Calculated properties

rocksalt ZrN (Fm$\bar{3}$m) by LAK => elastic constant C33 520 GPa, elastic constant C44 121 GPa, elastic constant C66 121 GPa; vs experiment: C44 = 138 GPa (rock salt)
monoclinic Cu$_2$GeS$_3$ by r²SCAN+rVV10 => elastic constant C33 147 GPa, elastic constant C44 30.5 GPa, elastic constant C66 42.4 GPa
Tb3Fe5O12 (Ia-3d) by revPBE => elastic constant C33 222 GPa, elastic constant C44 65.1 GPa, elastic constant C66 65.1 GPa
LiN$_3$ (C2/m) by MS2 => elastic constant C33 145 GPa, elastic constant C44 1.6 GPa, elastic constant C66 19.7 GPa
Gd3Ga5O12 (Ia-3d) by r²SCAN0 => elastic constant C33 307 GPa, elastic constant C44 95.9 GPa, elastic constant C66 95.9 GPa; vs experiment: C44 = 90.3 GPa (garnet, single crystal, 293 K, sample labelled [110])
face-centered cubic Ni by vdW-DF-cx => elastic constant C33 307 GPa, elastic constant C44 145 GPa, elastic constant C66 145 GPa; vs experiment: C44 = 125 GPa (fcc)
andradite garnet Fe$_2$Ca$_3$Si$_3$O$_{12}$ by LDA => elastic constant C33 286 GPa, elastic constant C44 79.9 GPa, elastic constant C66 79.9 GPa; vs experiment: C44 = 85 GPa (andradite, garnet, single crystal, 298 K, 96 mol% andradite)
H-phase Ti$_2$CS by BEEF-vdW => elastic constant C33 350 GPa, elastic constant C44 158 GPa, elastic constant C66 116 GPa
wurtzite CdSe (P6$_3$mc) by revPBE+D3 => elastic constant C33 78.5 GPa, elastic constant C44 10.0 GPa, elastic constant C66 10.5 GPa; vs experiment: C33 = 83.55 GPa (hexagonal, single crystal, 298 K), C44 = 13.17 GPa (single crystal, 298 K), C66 = 14.3 GPa (hexagonal, 298 K, ultrasound)
B1 RbCl by PBE0 => elastic constant C33 34.2 GPa, elastic constant C44 5.3 GPa, elastic constant C66 5.3 GPa; vs experiment: C44 = 4.93 GPa (NaCl structure, single crystal, 4.2 K, adiabatic)
chalcopyrite-type ZnGeP$_2$ by rev-vdW-DF2 => elastic constant C33 121 GPa, elastic constant C44 63.6 GPa, elastic constant C66 62.8 GPa
hcp Dy (P6$_3$/mmc) by optB86b-vdW => elastic constant C33 89.0 GPa, elastic constant C44 24.4 GPa, elastic constant C66 25.7 GPa; vs experiment: C33 = 78.71 GPa (hexagonal, single crystal, 298 K), C44 = 24.3 GPa (hcp, single crystal, 298 K), C66 = 26.4 GPa (hexagonal, single crystal, 4.2 K)
tetragonal WSi$_2$ by HSEsol => elastic constant C33 618 GPa, elastic constant C44 236 GPa, elastic constant C66 231 GPa; vs experiment: C33 = 552.3 GPa, C44 = 211.6 GPa, C66 = 217.5 GPa
hcp Cd by optB88-vdW => elastic constant C33 43.1 GPa, elastic constant C44 8.5 GPa, elastic constant C66 16.2 GPa; vs experiment: C33 = 50.9 GPa (hexagonal, single crystal, 298 K), C44 = 18.5 GPa (hcp, single crystal), C66 = 36.5 GPa (hexagonal, single crystal)
211 MAX phase AlV$_2$C by r²SCAN0 => elastic constant C33 358 GPa, elastic constant C44 164 GPa, elastic constant C66 140 GPa
gray As (R$\bar{3}$m) by revTPSS => elastic constant C33 38.1 GPa, elastic constant C44 48.6 GPa, elastic constant C66 44.8 GPa; vs experiment: C33 = 59.1 GPa (α-As), C44 = 22.5 GPa (trigonal, single crystal, 298 K), C66 = 50 GPa (single crystal, ultrasonic pulse echo)
half-Heusler TiCoSb (F-43m) by r²SCAN0 => elastic constant C33 185 GPa, elastic constant C44 71.5 GPa, elastic constant C66 71.5 GPa
Ni$_3$Si (Pm$\bar{3}$m) by r²SCAN => elastic constant C33 349 GPa, elastic constant C44 150 GPa, elastic constant C66 150 GPa
B2 ZnCu by MS2 => elastic constant C33 149 GPa, elastic constant C44 98.9 GPa, elastic constant C66 98.9 GPa; vs experiment: C44 = 82 GPa (B2, single crystal, 298 K)
rocksalt YS (Fm$\bar{3}$m) by LDA => elastic constant C33 278 GPa, elastic constant C44 24.7 GPa, elastic constant C66 24.7 GPa; vs experiment: C44 = 30 GPa
B1 SrSe by vdW-DF-cx => elastic constant C33 109 GPa, elastic constant C44 21.0 GPa, elastic constant C66 21.0 GPa
orthorhombic ZrCaO$_3$ (Pnma) by HSEsol => elastic constant C33 283 GPa, elastic constant C44 88.2 GPa, elastic constant C66 100 GPa
A15 V3Ge (Pm-3n) by LDA => elastic constant C33 242 GPa, elastic constant C44 60.7 GPa, elastic constant C66 60.7 GPa; vs experiment: C44 = 69.8 GPa (at room temperature, by ultrasonic pulses, on a single crystal)
Mn5Si3-type Ti$_5$Si$_3$ by revTPSS => elastic constant C33 294 GPa, elastic constant C44 102 GPa, elastic constant C66 93.4 GPa; vs experiment: C33 = 268 GPa (hexagonal Ti5Si3, 298 K), C44 = 93 GPa (hexagonal Ti5Si3, 298 K), C66 = 89.3 GPa (single crystal, rectangular parallelepiped resonance)
alpha-WB (I41/amd) by AM05 => elastic constant C33 626 GPa, elastic constant C44 248 GPa, elastic constant C66 279 GPa
galenobismutite (Bi$_2$PbS$_4$) by optB86b-vdW => elastic constant C33 86.9 GPa, elastic constant C44 37.6 GPa, elastic constant C66 25.5 GPa
ulexite (NaCaB$_5$O$_6$(OH)$_6$·5H$_2$O) by BLYP => elastic constant C33 53.9 GPa, elastic constant C44 14.1 GPa, elastic constant C66 11.2 GPa
colquiriite-type AlSrLiF$_6$ by r²SCAN0 => elastic constant C33 110 GPa, elastic constant C44 47.7 GPa, elastic constant C66 34.0 GPa
skutterudite CoAs3 (Im-3) by LDA => elastic constant C33 288 GPa, elastic constant C44 86.8 GPa, elastic constant C66 86.8 GPa
corundum-type V$_2$O$_3$ by BLYP => elastic constant C33 322 GPa, elastic constant C44 118 GPa, elastic constant C66 84.0 GPa; vs experiment: C33 = 316 GPa (high-temperature metallic phase, 298 K), C44 = 80 GPa (trigonal, single crystal, 293 K, ultrasonic)
m-ZrO$_2$ by SCAN => elastic constant C33 217 GPa, elastic constant C44 88.1 GPa, elastic constant C66 133 GPa
Be$_4$B (P4/nmm) by optB88-vdW => elastic constant C33 304 GPa, elastic constant C44 171 GPa, elastic constant C66 106 GPa